Calculated properties

HSE06 gives Ruddlesden–Popper Zr2Ba3O7 (using the Sr3Zr2O7 cell parameters) a calculated minimum direct band gap of 4.772 eV.
r2SCAN+rVV10 predicts that CuAu-ordered GaAlAs2 (P-4m2) has a calculated minimum direct band gap of 1.551 eV.
HSEsol gives monoclinic ordered PbSe0.875Te0.125 (C2/m, no. 12) ((100)-plane biaxial strain: +2%) a calculated minimum direct band gap of 0.573 eV.
HSEsol predicts that orthorhombic Mg6SiSnGe (Imm2, no. 44) ((010)-plane biaxial strain: +1.6%) (remark: doubtful: the step to a band edge, which was taken from another method's bands, may not hold here) has a calculated minimum direct band gap of 0.572 eV.
vdW-DF-cx gives rhombohedral ordered Mg0.5Zn0.5O (R3m, no. 160) a calculated minimum direct band gap of 1.758 eV. Measurements on Mg0.5Zn0.5O (alloy, P63mc) find a band gap of 4.5 eV (film).
PBE0@PBE predicts that ZnGa6SiN8 (Pm) (at 6 GPa) has a calculated minimum direct band gap of 4.056 eV.
r²SCAN gives rock-salt calcium sulfide a calculated minimum direct band gap of 3.636 eV. As measured, it has a smallest direct gap of 5.3 eV.
HSE03 predicts that a sheet of ordered Sn0.5Ge0.5Sb2Se4 has a calculated minimum direct band gap of 0.860 eV.
r²SCAN predicts that TaVO5 (I4mm) has a calculated minimum direct band gap of 0.426 eV.
PBEsol predicts that PbAl2TiO6 (I-42m) has a calculated minimum direct band gap of 1.498 eV.
RPBE predicts that rock-salt magnesium sulfide (Fm-3m, no. 225) (ε_[001] = -1%, uniaxial) has a calculated minimum direct band gap of 3.605 eV.
r²SCAN predicts that monoclinic ordered Ta0.5Nb0.5VO5 (Pm, no. 6) (under 5 GPa pressure) has a calculated minimum direct band gap of 2.210 eV.
PBE0 predicts that CuAu-ordered GaAs0.5P0.5 has a calculated minimum direct band gap of 2.388 eV. Experiment gives GaAs0.5P0.5 (alloy, F-43m) a smallest direct gap of 2.04 eV (polycrystal, 1e+17 carriers per cm³, 300 K, electroreflectance).
PBE+D3(BJ) gives GaB3N2P2 (Imm2) (+1.6% biaxial strain in the (010) plane, other dimensions held) a calculated minimum direct band gap of 1.584 eV.
PBE gives rhombohedral NaLaO2 (sodium lanthanum oxide) (R-3m, no. 166) a calculated minimum direct band gap of 4.537 eV.
PBE gives tetragonal SnI2 (tin(II) iodide) (P42/mnm, no. 136) a calculated minimum direct band gap of 1.678 eV. Experiment gives SnI2 (layered 2H-PbI2 type (1T) monolayer, P-3m1) a band gap of 2.94 eV (monolayer, film, scanning tunnelling spectroscopy).